Calculated properties

According to HSE06+D3, monoclinic Si$_{2}$HCl$_{5}$ (space group P2$_{1}$/c, monoclinic) (+1.2% uniaxial strain along [001]) has a calculated E$_{g}$ of 6.14 eV. According to MACE-MPA-0 (machine-learned potential), tetragonal Mn$_{2}$SnAl (space group P4/mmm, tetragonal) (remark: doubtful: the cell is unstable against strain in DFT) has an elastic stiffness coefficient c$_{11}$ of 84.24 GPa, an elastic stiffness coefficient c$_{12}$ of 96.52 GPa, an elastic stiffness coefficient c$_{13}$ of 64.00 GPa, an elastic stiffness coefficient c$_{33}$ of 148.5 GPa and an elastic stiffness coefficient c$_{44}$ of 49.63 GPa. According to G0W0+BSE, monoclinic C$_{2}$F$_{4}$ (space group P2$_{1}$/c, monoclinic) (at 6 GPa) has a lowest direct exciton binding energy of 3.771 eV, a spectral position of the lowest-energy bright exciton of 7.448 eV and an index of refraction n at a wavelength of 589 nm accounting for electron-hole attraction of 1.516. At the HSE level, monoclinic ScWN$_{3}$ (space group C2/m, monoclinic) shows a formation energy of -0.95 eV per atom. At the AK13 level, tetragonal Cu$_{6}$NbVTe$_{8}$ (space group P-4m2, tetragonal) shows a calculated minimum direct energy gap of 1.051 eV. According to PBEsol+DMFT, trigonal Ba$_{3}$MgRh$_{2}$O$_{8}$ (space group P-3m1, trigonal) has a largest long-lived d-shell local moment in the paramagnetic state of 0.634 μ_B and a largest instantaneous d-shell moment m$_{inst}$ of 1.377 μ_B. At the HLE17 level, rhombohedral Ni$_{2}$ZrSnO$_{6}$ (space group R3, rhombohedral) (spins alternating (0001) planes) shows a maximum local spin moment of 1.546 μ_B. At the GGA-PBEsol level, monoclinic Eu$_{3}$Zn$_{6}$Al$_{3}$SiGe$_{2}$ (space group C2, monoclinic) shows a V/N of 18.4 A^3/atom. According to MACE-MPA-0 (machine-learned potential), cubic SrCu$_{3}$Ge$_{4}$O$_{12}$ (space group Im-3, cubic) has a VRH shear modulus G of 105.1 GPa, a VRH-averaged elastic modulus E of 263.8 GPa, an elastic stiffness coefficient c$_{11}$ of 315.4 GPa, an elastic stiffness coefficient c$_{12}$ of 111.0 GPa, an elastic stiffness coefficient c$_{44}$ of 107.1 GPa and a Poisson's ratio ν$_{H}$ in the Hill approximation of 0.255. At the MS-B86bl level, hexagonal TiVAs (space group P-62m, hexagonal) (on the lattice of TiCrAs) shows a DOS near E$_{F}$ (about ±0.2 eV) of 0.435 states/eV per atom, a spin polarisation of the electronic states near the Fermi level of -37.81 % and a maximum local spin moment of 1.271 μ_B. At the HSE level, monoclinic Ga$_{4}$Al$_{2}$AsSb$_{5}$ (space group C2, monoclinic) (-1% biaxial strain in the (001) plane) (remark: doubtful) shows a m$_{e}$* of 0.16 m_0. Experiment gives Au3Cu (phase not stated) a formation enthalpy of -16.1 kJ/mol (298 K). At the rMS-RPBEl level, Au3Cu (space group P63/mmc) shows a formation energy of -0.04 eV per atom. According to HSE06+BSE, rhombohedral Lu$_{6}$TeO$_{12}$ (space group R-3, rhombohedral) (on the lattice of Sc6TeO12) has an index of refraction n at a wavelength of 589 nm accounting for electron-hole attraction of 1.998. At the r²SCAN level, Ga4BSbAs4 (space group Imm2) shows a V/N of 21.9 A^3/atom. According to optB86b-vdW, orthorhombic CuZn$_{2}$AlTe$_{4}$ (space group Ama2, orthorhombic) (remark: doubtful: it includes the strain energy of another functional's geometry) has a ΔE vs. I-42m order of 12.11 meV atom⁻¹. In the lab, unstrained C6H11NO2 (P-1) shows a volume of 8.07 Å³/atom (293 K, diffraction). At the rVV10 level, triclinic C$_{6}$H$_{11}$NO$_{2}$ (space group P-1, triclinic) (+0.5% uniaxial strain along [010]) (remark: doubtful: the cell isn't fully relaxed) shows a V/N of 7.6 A^3/atom.